Calculated properties

| Crystal | Symmetry | Case | Theory | Remark | Result | expt. |
|---|---|---|---|---|---|---|
| YGaF₆ | Fm-3m, #225 | +2% biaxial strain in the (001) plane, other dimensions held | DFT (r2SCAN) | - | mean nearest-neighbor separation 1.938 angstrom; smallest first-neighbour distance of yttrium 2.173 angstrom; longest Y–X distance (X = first-shell neighbor) 2.216 angstrom | - |
| NaScS2 | P-3m1 | - | TASK | - | directionally averaged hole effective mass (harmonic mean) 0.562 m0 | - |
| MgCd₃S₄ | P3m1, #156 | +3% uniaxial strain along [0001] | PBEsol+D3(BJ) | - | calculated minimum direct energy gap 1.544 eV | - |
| GaAl₃Sb₄ | Amm2, #38 | - | DFT (r2SCAN) | doubtful | mean phonon thermal conductivity κph at a temperature of 300 K 41.54 W/mK; average lattice thermal conductivity of the isotopically pure crystal at 300 K 42.56 W/mK | - |
| Cs₂Bi₂O₅ | P1, #1 | -1.5% uniaxial strain along [100] | hybrid DFT (HSE06) | - | calculated electronic band gap 2.43 eV | - |
| Mg₂NiCu | P4/mmm, #123 | - | DFT (PBEsol) | - | ρ0λ averaged over transport directions 8.181 10⁻¹⁶ Ω m²; basal-plane ρλ 7.878 10⁻¹⁶ Ω m²; product of resistivity and electron mean free path along the c direction 8.864 10⁻¹⁶ Ω m²; Hill-averaged Poisson ratio 0.316 | - |
| LuHfNbO₆ | P-31c, #163 | - | WC | doubtful: it includes the strain energy of another functional's geometry | formation energy from the elements -3.23 eV atom⁻¹ | - |
| CuGePS | R3m, #160 | +2.25% shear strain between [1-100] and [11-20] | HISS | doubtful | calculated minimum direct energy gap 1.124 eV | - |
| Li₂O (lithium oxide) | P4₂/mnm, #136 | -3.6% biaxial strain in the (110) plane | r2SCAN+D3(BJ)-ATM | - | volume 8.6 Å3/atom | unstrained Li2O (Fm-3m): volume = 8.23 Å³/atom (diffraction) |
| Cd₃Zn₅S₆Se₂ | P3m1, #156 | - | MACE-MPA-0 (machine-learned potential) | - | formation energy from the elements -0.70 eV atom⁻¹ | - |
| TiSiO4 | Cmmm | - | DFT (PBEsol) | - | calculated electronic band gap 1.05 eV | - |
| α-lead fluoride | Pnma, #62 | - | hybrid DFT (HSE06) | - | calculated electronic band gap 5.56 eV | PbF2 (CaF2 type, Fm-3m): band gap = 5.0 eV (approximate) |
| Mo₃IrAgAl₃ | P3m1, #156 | - | TM | - | volume 16.3 Å3/atom | - |
| Ga₃PO₇ | R3m, #160 | - | DFT (PBEsol) | without LO-TO splitting | highest-frequency Γ mode without LO–TO splitting 1109 cm⁻¹ | - |
| CsKSe | P4₂/mmc, #131 | on the lattice of CsRbSe | DFT (r2SCAN) | - | calculated electronic band gap 1.85 eV | - |
| Rh₃NiGa₂ | P-3m1, #164 | - | HISS | - | B0 218 GPa | - |
| Si5C | Imm2 | at 1.5 GPa | DFT-LDA | - | electronic DOS in a window of about ±0.2 eV centered on the Fermi energy 0.084 states/eV per atom | - |
| Co₂NiAl₃ | C2/m, #12 | -1.5% biaxial strain in the (001) plane | hybrid DFT (HSE06) | - | softest optical mode frequency at q = 0 (negative if unstable) 179.2 cm⁻¹ | - |
| CrCo3 | Pm-3m | - | PBEsol+DMFT | - | largest long-lived d-shell local moment in the paramagnetic state 0.554 μB; maximum equal-time d-shell moment 2.106 μB; quasiparticle mass renormalization 1.574 | - |
| BiSeI (bismuth selenoiodide) | C2/m, #12 | - | rVV10 | - | volume 34.3 Å3/atom | BiSeI (Pnma): volume = 32.34 Å³/atom (293 K, diffraction) |
| Ti₂CuPd₅ | I4/mmm, #139 | -2.4% biaxial strain in the (001) plane | TASK | - | electronic DOS in a window of about ±0.2 eV centered on the Fermi energy 0.647 states/eV per atom; spin polarisation in the vicinity of the Fermi level 90.39 %; highest spin moment of any atom 0.645 μB | - |
| V₄Au₃ | P6/mmm, #191 | - | DFT (r2SCAN) | - | electronic DOS in a window of about ±0.4 eV centered on the Fermi energy 1.252 states/eV per atom; highest zone-center phonon frequency of the computed cell 292.3 cm⁻¹ | - |
| NaSe (sodium diselenide) | P-1, #2 | - | TASK | - | calculated electronic band gap 1.91 eV | - |
| SrAg2PbS4 | I-42m | +1.5% uniaxial strain along [100] | hybrid DFT (HSE06) | - | volume 24.0 Å3/atom | - |
| FrPb₂F₅ | I4/mmm, #139 | - | hybrid DFT (HSE06) | - | calculated minimum direct energy gap 4.875 eV; directionally averaged hole effective mass (harmonic mean) 0.707 m0; stiffness matrix element C11 87.83 GPa; stiffness matrix element C12 33.37 GPa; stiffness matrix element C13 3.49 GPa; stiffness matrix element C33 14.56 GPa | - |
| NaAlS₂ | R-3m, #166 | - | DFT (PBEsol) | - | static dielectric constant ε0 11.6 | - |
| TaMo₃ | Immm, #71 | +1.5% shear strain between [010] and [001] | MACE-MPA-0 (machine-learned potential) | - | softest optical mode frequency at q = 0 (negative if unstable) 154.8 cm⁻¹ | - |
| Cs₂AsF₅ | I4mm, #107 | - | PET-MAD-S 1.6 (machine-learned potential) | - | B0 18 GPa | - |
| Ga₂AlIn₂As₅ | R3m, #160 | - | DFT (r2SCAN) | - | directionally averaged hole effective mass (harmonic mean) 0.121 m0 | - |
| MgS | P42/mnm | -1% biaxial strain in the (110) plane | DFT (r2SCAN) | - | ε⊥ (normal to the (110) plane) 1.007 % | - |
| Mg₅ZnTe₆ | P-31m, #162 | -1% uniaxial strain along [0001] | PET-MAD-S 1.6 (machine-learned potential) | without LO-TO splitting | highest-frequency Γ mode without LO–TO splitting 293 cm⁻¹ | - |
| Nb₃Mo₄ | R3m, #160 | - | DFT (PBEsol) | - | volume 16.1 Å3/atom | - |